With PBEsol, we obtain for Ti6CrSb2 in Amm2, #38 (-2% uniaxial strain along [001]) a density of states within about 0.2 eV of the Fermi level of 1.019 states/eV per atom, an energy relative to the unstrained cell of 1.600 meV/atom and a uniaxial stress, positive in tension of -2.013 GPa.
With PBEsol, we obtain for FeCoPtNi in Pmmm, #47 a lattice constant a of 3.585 Å, a lattice constant b of 3.607 Å, a lattice constant c of 3.686 Å, a density of 12.84 g/cm³ and a mean distance to the nearest neighbour of 2.543 Å.
Calculations on MgPt4Zn3 in I4/mmm with SCAN yield a calculated band gap of 0.00 eV.
Calculations on CoSnF6 in I4/m, #87 (spins ferromagnetic) with vdW-DF-cx yield a largest spin moment on one atom of 2.645 μB.
Measurements on LaAlO3 (Pm-3m) find a volume of 11.11 Å³/atom (diffraction). Calculations on cubic LaAlO3 in Pm-3m with revM06 yield a volume of 10.9 Å³ per atom.
With r2SCAN, we obtain for SnCd3Se4 in I4/mmm (-1% biaxial strain in the (001) plane) a volume of 23.7 Å³ per atom.
Calculations on Cu2Pd5 in C2/m with EAM (force field) yield a bulk modulus of 176 GPa.
Calculations on Pd7Al in I4/mmm, #139 (+1.6% biaxial strain in the (001) plane) with PBEsol yield a volume of 14.5 Å³ per atom.
Calculations on CaSn2Se3 in P-3m1, #164 with optB86b-vdW yield an onset of strong absorption (10 per μm) of 1.668 eV, a reflectance at 589 nm of 45.66 %, a refractive index at 589 nm of 4.955, an extinction coefficient at 589 nm of 1.004, a refractive index at 193 nm of 0.929 and an extinction coefficient at 193 nm of 1.720.
With LDA, we obtain for cubic BaZrO3 in Pm-3m (remark: doubtful) a hole mass (harmonic mean over directions) of 1.214 m_e.
Calculations on MgZrPd2 in I4mm, #107 with MACE-MPA-0 (machine-learned potential) yield a volume of 17.8 Å³ per atom.
Calculations on PtNi4 in I4/m, #87 (+0.8% biaxial strain in the (001) plane) with LDA yield a density of states within about 0.2 eV of the Fermi level of 1.582 states/eV per atom, a spin polarisation near the Fermi level of -71.55 % and a largest spin moment on one atom of 0.621 μB.